Calculated properties

crystal	symmetry	theory	remark	result	expt.
Tc2P3	C2/m	DFT (r2SCAN)	metallic, and in good metals electrons carry most of the heat	Pugh's ductility index (B/G) 1.38; longitudinal speed of sound 7.58 km s⁻¹; shear wave velocity 4.60 km s⁻¹; mean sound velocity vm 5.08 km s⁻¹; Debye temperature 622 K; minimal lattice thermal conductivity (k_min) 1.6 W/(m K)	-
monoclinic WTe2Cl6	P2_1/c, no. 14	r2SCAN+U+rVV10	-	formation energy -0.7 eV atom⁻¹	-
C28H28Br2N4O10Zn	P-1	r2SCAN+rVV10	-	average Bader volume per N atom 13.4 Å3; average Bader volume per H atom 5.0 Å3; average Bader volume per Zn atom 8.9 Å3; average Bader volume per C atom 9.5 Å3; average Bader volume per O atom 16.5 Å3; average Bader volume per Br atom 36.3 Å3	-
tetragonal YbSr4F10	I4/mmm, no. 139	DFT (r2SCAN)	-	400–700 nm absorption cross section per volume of a sphere in water in the small-particle limit 1.5 μm²/μm³; 700–1350 nm absorption cross section per volume of a sphere in water in the small-particle limit 1.3 μm²/μm³	-
tetragonal Au2RhY	I4/mmm, no. 139	DFT (r2SCAN)	-	average net Bader charge per Y atom 1.74 e; average net Bader charge per Rh atom -0.60 e; average net Bader charge per Au atom -0.57 e	-
triclinic Zn4CuNi7	P-1, no. 2	DFT (r2SCAN)	-	resistivity × MFP, worst axis 11.9 ×10⁻¹⁶ Ω m²; transport spin polarization Pt 50 %	-
orthorhombic Rh2YLa	Amm2, no. 38	DFT (r2SCAN)	-	average Bader volume per La atom 21.6 Å3; average Bader volume per Y atom 16.1 Å3; average Bader volume per Rh atom 25.7 Å3	-
C28H28N4O2S2	P-1	r2SCAN+rVV10	-	hole effective mass at 14 degrees from the direction perpendicular to the bc plane 6.3 m_e; mh* at 16° from [011] 15 m_e	-
monoclinic ScAgTe3	P2_1/m, no. 11	r2SCAN+rVV10	-	4d-projected local density of states at the Fermi level per eV per silver atom 0.011; 3d-projected local density of states at the Fermi level per eV per scandium atom 0.088; 5s-projected local density of states at the Fermi level per eV per tellurium atom 0.005; 5p-projected local density of states at the Fermi level per eV per tellurium atom 0.096	-
tetragonal CuSr2O2F2	I4/mmm, no. 139	r2SCAN+U	-	average Bader volume per Sr atom 16.7 Å3; average Bader volume per Cu atom 9.2 Å3; average Bader volume per O atom 12.0 Å3; average Bader volume per F atom 16.3 Å3	-
monoclinic TcLi2Na2O4	C2/m, no. 12	DFT (r2SCAN)	-	EFG Vzz (Na) 1.94 ×10²¹ V/m²; EFG asymmetry parameter η at the Na site 0.35; magnitude of e²qQ/h at the Na site 4.89 MHz; position of the highest-frequency peak in the sodium NQR spectrum 2.49 MHz; EFG Vzz (Li) 0.122 ×10²¹ V/m²; EFG asymmetry parameter η at the Li site 0.24	-
monoclinic V3P4O14	P2_1/c, no. 14	r2SCAN+U	-	plasma frequency 0.22 eV; square root of the mean-square Fermi velocity 0.19 ×10⁵ m/s; ρ·λ 216 ×10⁻¹⁶ Ω m²; smallest intraband plasma frequency 0.07 eV; highest plasma frequency ωp in any direction 0.33 eV; ρ0λ along the best axis 103 ×10⁻¹⁶ Ω m²	-
tetragonal CuZrP2	P4/nmm, no. 129	DFT (r2SCAN)	metallic, and in good metals electrons carry most of the heat	electron thermal conductivity ke at 300 K (WF law) 26 W/(m K); Pugh's ductility index (B/G) 2.04; longitudinal speed of sound 6.24 km s⁻¹; shear wave velocity 3.40 km s⁻¹; mean sound velocity vm 3.79 km s⁻¹; Debye temperature 457 K; minimal lattice thermal conductivity (k_min) 1.2 W/(m K)	-
tetragonal Zr2MgSc3	P4/mmm, no. 123	DFT (r2SCAN)	-	interband ε2 at 0.5 eV 87; interband ε2 at 0.75 eV 55; interband ε2 at 1 eV 42; interband ε2 at 1.25 eV 28; interband ε2 at 1.5 eV 21; interband ε2 at 2 eV 18	-
orthorhombic ordered Zr0.5Ti0.5Si2	Amm2, no. 38	DFT (r2SCAN)	metallic, and in good metals electrons carry most of the heat	electron thermal conductivity ke at 300 K (WF law) 33 W/(m K); Pugh's ductility index (B/G) 1.24; longitudinal speed of sound 7.82 km s⁻¹; shear wave velocity 4.87 km s⁻¹; mean sound velocity vm 5.37 km s⁻¹; Debye temperature 641 K; minimal lattice thermal conductivity (k_min) 1.6 W/(m K)	-
rhombohedral Co3La4	R-3m, no. 166	DFT (r2SCAN)	metallic, and in good metals electrons carry most of the heat	Pugh's ductility index (B/G) 2.19; longitudinal speed of sound 3.19 km s⁻¹; shear wave velocity 1.70 km s⁻¹; mean sound velocity vm 1.90 km s⁻¹; Debye temperature 193 K; minimal lattice thermal conductivity (k_min) 0.43 W/(m K)	-
Sm2Zn17	R-3m	DFT (r2SCAN)	-	atomic volume 16 Å^3/atom	volume = 16.31 Å³/atom (diffraction)
tetragonal ordered LaCoSn0.5Si0.5	P4mm, no. 99	DFT (r2SCAN)	-	volume magnetization μ0M 0.25 T; spin polarization P at the Fermi energy -26 %	-
ScRu2In	P4/mmm	DFT (r2SCAN)	-	average net Bader charge per Sc atom 1.54 e; average net Bader charge per Ru atom -0.92 e; average net Bader charge per In atom 0.30 e	-
hexagonal AlNiEr	P-62m, no. 189	DFT (r2SCAN)	-	resistivity × MFP, worst axis 16.9 ×10⁻¹⁶ Ω m²	-
cubic CdNi	Fd-3m, no. 227	DFT (r2SCAN)	-	shortest Ni–Ni distance 2.42 Å; minimum nickel–cadmium bond distance d_min 2.79 Å	-
La11Pd4Ga9	Cmmm	DFT (r2SCAN)	-	atomic volume 25 Å^3/atom	-
tetragonal Al2Ni9Hf	P4/mmm, no. 123	DFT (r2SCAN)	-	reflectance at a wavelength of 450 nm 56 %; reflectance at a wavelength of 550 nm 65 %; reflectance at a wavelength of 633 nm 66 %; reflectance at a wavelength of 650 nm 67 %	-
tetragonal Ta3Sr2RbO10	P4/mmm, no. 123	r2SCAN shifted to the HSE06 gap	-	static index of refraction (electronic only) 1.94; electronic contribution to the dielectric constant 3.76; real part of the complex refractive index at 589 nm 1.98; long-wavelength refractive-index anisotropy 0.054; birefringence Δn at 589 nm 0.053; Abbe coefficient 35	-
Ta5Nb4Fe	P4/mmm	DFT (r2SCAN)	-	d(log moment)/d(log volume) 2.61; B 187 GPa	-
orthorhombic Rh2Sr3	Cmmm, no. 65	DFT (r2SCAN)	-	EFG Vzz (Rh) 4.75 ×10²¹ V/m²; EFG asymmetry parameter η at the Rh site 0.04	-
monoclinic C6H4Br2ClN	P2_1/c, no. 14	r2SCAN+rVV10 shifted to the HSE06 gap	-	direct absorption onset at α = 1 μm⁻¹ 4.28 eV; theoretical absorption edge offset above Eg 0.18 eV; direct absorption onset at α = 10 μm⁻¹ 4.42 eV; direct absorption coefficient at 589 nm 0.00 per μm; ideal solar cell efficiency η (thickness L = 0.5 μm, direct absorption) 0.0 %	-
Dy2Fe12P7	Pm	DFT (r2SCAN)	-	g(EF) 0.48 per eV per atom	-
rhombohedral CaAl2O7B2	R32, no. 155	r2SCAN shifted to the HSE06 gap	-	static index of refraction (electronic only) 1.53; electronic contribution to the dielectric constant 2.35; real part of the complex refractive index at 589 nm 1.54; long-wavelength refractive-index anisotropy 0.043; birefringence Δn at 589 nm 0.044; Abbe coefficient 71	-
Cs3AcNp2Te6	C2/m	r2SCAN+rVV10	-	opposite-spin valence band edge below the VBM 0.92 eV; opposite-spin conduction band edge above the CBM 0.26 eV	-
tetragonal SnIn2Mg9	P4/mmm, no. 123	DFT (r2SCAN)	-	CIE L* 91; redness (a*) 1; CIELAB b* 0.00; chroma (C*ab) 1	-
monoclinic CsGdN4H8	Cc, no. 9	DFT (r2SCAN)	-	splitting between the top valence band and the next same-spin band 0.01 eV	-